We ran vdW-DF3-opt1 on the (110) monoclinic Ti6C5 surface (C2/m) (4.4 Å film) and found that its work function is 3.07 eV.
We ran r2SCAN on the (11-20) surface of Hf2ZrVN4 (R3m) (7.9 Å film) and found that its work function is 3.43 eV.
We ran HSE06 on the (010) surface of SrN (C2/m) (9.3 Å film) and found that its work function is 1.91 eV.
We ran LDA on the (100) tetragonal Ti3GaN surface (P4/mbm) (5.7 Å film) and found that its work function is 2.79 eV.
We ran r2SCAN on the (001) orthorhombic EuNiSi2 surface (Cmcm) (4.0 Å film) (remark: not the ground state) and found that its work function is 3.52 eV.
We ran PBEsol on the (010) orthorhombic LaY4P5 surface (Immm) (11.4 Å film) and found that its work function is 3.92 eV.
We ran r2SCAN on the (100) orthorhombic Co7Cu surface (Imm2) (4.9 Å film) and found that its work function is 4.50 eV.
When the (010) orthorhombic Ag2Cu7Al3 surface (Imm2) (16.6 Å film) is calculated with r2SCAN+D3(BJ)-ATM, the work function is 4.49 eV.
We ran r2SCAN on the (110) tetragonal Hf4VN4 surface (I4/m) (19.5 Å film) and found that its work function is 2.84 eV.
We ran LDA on the (001) tetragonal TiVSn surface (I4/mmm) (7.1 Å film) and found that its work function is 4.18 eV.
When the (110) tetragonal TaW4Ir5 surface (P4/mmm) (5.9 Å film) is calculated with r2SCAN+rVV10, the work function is 4.91 eV.
When the (101) tetragonal PtPd2Al surface (I4/mcm) (11.1 Å film) is calculated with r2SCAN, the work function is 4.96 eV.
We ran TM on the (001) surface of FeSi2 (P4/mmm) (20.4 Å film) and found that its work function is 5.54 eV. When FeSi2 (Cmce) is measured, the work function is 4.7 eV (film, ultraviolet photoelectron spectroscopy).
When the (110) tetragonal La4AgAl surface (P4/mmm) (8.2 Å film) is calculated with r2SCAN+rVV10, the work function is 3.21 eV.
When a slab cut parallel to the (100) plane of CaMgPd (about 14 Å thick, with Cd for the outermost Mg) is calculated with PBEsol, the work function is 3.95 eV.
We ran HSE06 on the (110) surface of Mg3Ir2Ag (P4/mmm) (11.2 Å film) and found that its work function is 4.34 eV.
When a slab cut parallel to the (100) plane of CaPd2InGa (about 9 Å thick (on the ordered crystal's own axes), with Sn for the outermost Ga) is calculated with PBEsol, the work function is 4.02 eV.
When the (100) surface of SrAu2P (I-4m2) (8.7 Å film) is calculated with rVV10, the work function is 3.78 eV.
When a (110) film of GaN (about 8 Å thick, with Al for the outermost Ga) is calculated with vdW-DF3-opt1 (remark: doubtful), the work function is 4.63 eV.
When the (10-10) trigonal CoNi2Ga6 surface (P-3m1) (6.9 Å film) is calculated with PBEsol, the work function is 4.47 eV.
When the (001) tetragonal ZrTaSi surface (I4/mmm) (14.6 Å film) is calculated with GAM, the work function is 3.01 eV.
We ran PBEsol on the (11-20) trigonal PdAuSnSb surface (P3m1) (8.4 Å film) and found that its work function is 4.64 eV.
When the (010) monoclinic NiCo2Se4 surface (C2/m) (7.1 Å film) is calculated with r2SCAN, the work function is 5.17 eV.
We ran PBEsol on the (100) surface of α-Sr2VO4 (I4/mmm) (3.8 Å film) and found that its work function is 1.76 eV.
We ran HISS on a sheet of HfTa2Se6 (C2/m) (2 layers) and found that its work function is 5.07 eV.
When the (10-10) surface of Pt3Bi4Te2 (P31m) (12.2 Å film) is calculated with HISS, the work function is 4.90 eV.
When the (11-20) surface of SrIr2CuGa4 (R-3m) (4.2 Å film) is calculated with HSE06, the work function is 3.09 eV.
We ran vdW-DF2 on the (110) tetragonal Ru2NiGeSi2 surface (P4/mmm) (4.2 Å film) and found that its work function is 4.83 eV.
When the (110) surface of TaNb2Al (P4/mmm) (11.9 Å film) is calculated with r2SCAN+SOC, the work function is 4.75 eV.
We ran r2SCAN on the (10-11) rhombohedral Nb2W5 surface (R-3m) (7.6 Å film) and found that its work function is 3.95 eV.
When a slab cut parallel to the (010) plane of Bi2InSbTe6 (about 10 Å thick (on the ordered crystal's own axes), with Ga for the outermost Sb) is calculated with r2SCAN, the work function is 4.25 eV.
When a (001) film of Mg3PdIn (about 9 Å thick (on the ordered crystal's own axes)) is calculated with PBEsol, the work function is 4.02 eV.